{"compound": "Ruddlesden-Popper Ba2PbO4", "space_group": "#139", "system": "(001)-oriented surface, t_film = 6.7 Å", "method": "revPBE+D3(BJ)", "ionisation energy [eV]": 3.6}
{"compound": "β-Si3N4", "system": "V_Si⁰, periodic cell with 28 atoms", "method": "BLYP", "calculated width of the largest electronic gap close to EF [eV]": 3.522, "calculated gap between the highest occupied and lowest unoccupied levels [eV]": 0.000, "measured": "undoped Si3N4 (amorphous): band gap 5.0 eV (298 K)"}
{"compound": "zinc blende InP", "space_group": "#216", "method": "RPBE", "atomic volume [A^3/atom]": 27, "measured": "volume 25.03 Å³/atom (diffraction)"}
{"compound": "Cd4SSe3", "space_group": "P3m1", "system": "Te substituting for Se (site 2 of 3), 1 in 12", "method": "HSE06@PBE", "calculated width of the largest electronic gap close to EF [eV]": 1.292, "calculated gap between the highest occupied and lowest unoccupied levels [eV]": 1.292}
{"compound": "stishovite (SiO2)", "space_group": "#136", "system": "(110)-oriented surface, t_film = 14.8 Å", "method": "rigid-ion Morse (force field)", "γ_surf [J/m2]": 1.9, "measured": "SiO2 (amorphous): mean surface energy 0.259 J/m² (296 K, surface enthalpy, dried precipitated silica gel, heat of solution calorimetry)"}
{"compound": "orthorhombic RuNiSi2", "space_group": "#31", "system": "(100)-oriented surface, t_film = 6.0 Å", "method": "r2SCAN", "average distance from each atom to its closest neighbor [Å]": 2.283, "z_max − z_min of the slab's atomic positions [Å]": 4.367, "separation of the closest pair of atoms [Å]": 2.237}
{"compound": "monoclinic NaBiTi2O6", "space_group": "#12", "method": "PBE", "average Ti nearest-neighbor distance [Å]": 1.738}
{"compound": "cubic MgIr2Si", "space_group": "#225", "system": "Mg_Si⁰, periodic cell with 32 atoms", "method": "r2SCAN", "density of states within about 0.4 eV of the Fermi energy [states/eV per atom]": 0.127}